Calculated properties

| Formula | Symmetry | System | Method | Remark | Result | measured |
|---|---|---|---|---|---|---|
| monoclinic InO7ScSi2 | C2 | at 3 gigapascals | mBJ | - | me* 0.83 mₑ | - |
| AlBP2 | - | atomically thin sheet | PBEsol+SOC | - | computed smallest valence-to-conduction band gap at the same k-point 1.754 eV | - |
| In7GaAs6Sb2 | Pm | +0.8% biaxial strain in the (100) plane | PET-OMat-S (machine-learned potential) | - | E_strained − E_unstrained 1.096 meV atom⁻¹; average in-plane stress (tensile positive) 0.708 GPa | - |
| trigonal B2NP | P3m1 | under uniaxial strain of -1% in the [1-100] direction | BLYP | - | atomic volume 9.0 Å^3/atom | - |
| PbZnS2 | R3m | - | PBE | - | hole conductivity effective mass (directional harmonic mean) 0.812 mₑ | - |
| Na2TiWO6 | R3 | -1% uniaxial strain along [11-20] | SevenNet-l3i5 (machine-learned potential) | - | atomic volume 11.6 Å^3/atom | - |
| tetragonal ordered Mg0.75Zn0.25O | P4/mmm | - | r2SCAN | - | B0 176 GPa | - |
| wurtzite InP | P6_3mc | - | HSE06@PBE | - | computed smallest valence-to-conduction band gap at the same k-point 1.418 eV | InP (P63mc): band gap = 1.42 eV (nanostructure, 300 K, photoluminescence) |
| monoclinic ordered MgSn0.5Ge0.5N2 | Pc | (100) in-plane biaxial strain of +0.75% | PBE | - | atomic volume 13.3 Å^3/atom | - |
| InS2Tl-III | - | (11-20) in-plane biaxial strain of +2% | MACE-MPA-0 (machine-learned potential) | without LO-TO splitting | highest phonon wavenumber at q = 0 (without LO–TO splitting) 273 cm^-1 | - |
| rhombohedral ordered Na0.5Li0.5NbO3 | R3 | (11-20) in-plane biaxial strain of -1% | vdW-DF-C09 | - | computed smallest valence-to-conduction band gap at the same k-point 3.028 eV | - |
| trigonal CN2Nb6 | P312 | - | LAK | - | mean density of states in a window of roughly ±0.4 eV centred on EF 0.324 states/eV per atom | - |
| orthorhombic ordered Ti0.25Zr0.75O2 | C222 | - | MACE-MPA-0+D3(BJ) (machine-learned potential) | - | atomic volume 14.0 Å^3/atom | - |
| hexagonal NbMoCo6 intermetallic | P-6m2 | under uniaxial strain of -0.75% in the [0001] direction | PBE | - | atomic volume 11.7 Å^3/atom | - |
| PbSb2O6-type CaO6Sb2 | - | (10-10) in-plane biaxial strain of +1.6% | PBEsol | - | me* 0.39 mₑ | - |
| Cd3ZnTe4 | P-43m | - | PET-OMat-S (machine-learned potential) | - | frequency of the lowest Γ-point optical mode (negative values denote imaginary frequencies) 35.19 cm^-1 | - |
| trigonal TiTa3Co8 intermetallic | P3m1 | under uniaxial strain of +1.5% in the [0001] direction, other dimensions fixed | PBEsol | - | mean density of states in a window of roughly ±0.4 eV centred on EF 1.448 states/eV per atom; E_strained − E_unstrained 3.871 meV atom⁻¹; uniaxial stress σ (positive in tension) 6.709 GPa | - |
| rhombohedral ordered In0.5Al1.5O3 | R3 | fixed GaAl3O6 cell | GW (G0W0@PBE) | - | computed electronic band gap 6.44 eV | - |
| rhombohedral TiCrN2 (titanium chromium nitride) | R-3m | at 1.5 gigapascals | PBEsol | - | computed electronic band gap 0.00 eV | - |
| tetragonal Mn2Co3Ni3 intermetallic | P4mm | - | SevenNet-0 (machine-learned potential) | - | Voigt–Reuss–Hill shear modulus 48.39 GPa; VRH-averaged elastic modulus E 126.0 GPa; elastic constant C11 159.9 GPa; elastic constant C12 95.05 GPa; elastic constant C13 82.37 GPa; elastic constant C33 127.4 GPa | - |
| L12 Ni3Ge | Pm-3m | at 4 GPa | PET-OMAD-S (machine-learned potential) | without LO-TO splitting | highest phonon wavenumber at q = 0 (without LO–TO splitting) 304 cm^-1 | - |
| SnSiO4 | Cmmm | - | PBEsol | - | frequency of the lowest Γ-point optical mode (negative values denote imaginary frequencies) 135.0 cm^-1 | - |
| rhombohedral ordered Cd0.2Zn0.8S0.6Se0.4 | R3m | - | LDA | - | me* 0.14 mₑ | - |
| tetragonal BaPbSn2O6 (barium lead tin oxide) | I4mm | - | PBE | - | computed electronic band gap 0.94 eV | - |
| cubic FeO4SiTl | P2_13 | - | r2SCAN | - | largest atomic spin magnetic moment 4.080 Bohr magnetons | - |
| hexagonal Rb2CdHfSe4 (rubidium cadmium hafnium selenide) | P-6m2 | under biaxial strain of +1.5% in the (0001) plane, other dimensions fixed | SCAN | doubtful | mean density of states in a window of roughly ±0.2 eV centred on EF 0.545 states/eV per atom | - |
| rhombohedral ordered Cd0.25Mg0.75S0.25Se0.75 | R3m | - | GLLB-SC | - | hole conductivity effective mass (directional harmonic mean) 0.570 mₑ | - |
| WMoCo6 | P-6m2 | -1% biaxial strain in the (0001) plane | RPBE | - | mean density of states in a window of roughly ±0.2 eV centred on EF 0.773 states/eV per atom; spin polarisation near the Fermi level -1.85 %; largest atomic spin magnetic moment 0.303 Bohr magnetons | - |
| orthorhombic In2GaBi3 intermetallic | C222 | under biaxial strain of +1.6% in the (100) plane, other dimensions fixed | PBE+D3(BJ) | - | mean density of states in a window of roughly ±0.4 eV centred on EF 0.373 states/eV per atom | - |
| MgCdSn2O6 | Cm | - | PBE0 | - | computed electronic band gap 3.39 eV | - |
| orthorhombic HfWNi2 intermetallic | Pmmm | - | SevenNet-l3i5 (machine-learned potential) | doubtful: it relaxed to a cell whose proportions differ from the given one's by over 8% | formation enthalpy -0.10 eV/atom | - |
| Fe2IrPt3Ni2 | Pmmm | - | TPSS | - | computed electronic band gap 0.00 eV | - |